Computed values

tetragonal FeSbO4 (ferric antimonate) (space group #109), +2.4% (001) biaxial strain, out-of-plane dimension fixed
functional: r2SCAN+rVV10
theoretical smallest direct gap: 1.389 eV

hexagonal SrAgAs (space group #187)
functional: PET-OMAD-S (machine-learned potential)
elastic constant C44: 20.96 GPa
Poisson's ratio (Hill average): 0.262
longitudinal speed of sound in a polycrystal: 3.913 km/s
transverse speed of sound in a polycrystal: 2.222 km/s
elastic Debye temperature: 253.2 K
experimental value: SrAgAs (P63/mmc): Debye temperature = 220 K (single crystal, calorimetric, low-temperature Cp/T fit with T^3 and T^5 terms)

monoclinic CoNi4Si10 (space group #12), -2% uniaxial strain parallel to [001]
functional: GGA-PBEsol
volume: 12.7 Å³ per atom

orthorhombic Ag3Sn, [010], [001] shear strain component = +4.5%
functional: PET-OMAD-S (machine-learned potential)
energy relative to the unstrained cell: 2.213 meV/atom
shear stress: 0.980 GPa

paramontroseite VO2 (space group Pnma), +1% uniaxial strain along [001]
functional: r²SCAN
magnetic moment: 0.33 μB per atom

monoclinic Co3RuAg6Cu6 (space group #6), +0.5% uniaxial strain parallel to [100]
functional: r²SCAN
density of states within about 0.4 eV of the Fermi level: 0.482 states/eV per atom
spin polarisation near the Fermi level: -29.87 %
largest spin moment on one atom: 2.056 μB

n-decane (C10H22), external pressure of 1 GPa
functional: HSE06+D3
lattice constant a: 3.941 Å
lattice constant b: 4.413 Å
lattice constant c: 13.20 Å
density: 1.071 g/cm³
mean distance to the nearest neighbour: 1.093 Å
shortest distance from H to its first shell of neighbours: 1.090 Å
experimental value: C10H22 (P-1): a = 4.174, b = 4.724, c = 13.507 Å (150 K, on the paper's own axes)

alpha-tetrathiafulvalene (C6H4S4) (space group P21/c)
functional: optB88-vdW
hole mass (harmonic mean over directions): 2.177 m_e